First-principles data

quaternary Heusler MnCoNiAl
functional: PBEsol+DMFT
calculated bandgap: 0.0 eV

AgAlSiSe4 (I-4)
functional: B1WC
calculated bandgap: 3.0 eV

CeCuAl3 (Fmm2)
functional: r2SCAN meta-GGA
calculated bandgap: 0.0 eV
observed: CeCuAl3 (tetragonal BaNiSn3 type, I4mm): band gap = 0 eV (metallic, no gap)

AuH4WNS4 (I-4)
functional: DD-PBE0+SOC
calculated bandgap: 2.4 eV